Crystal & Symmetry & experiment & Functional & Volume [Å³/atom] \\
\hline
orthorhombic Bi2MoO6 (bismuth molybdenum oxide) & Cmce & Bi2MoO6 (Pca21): volume = 13.64 Å³/atom (diffraction) & PBEsol & 13 \\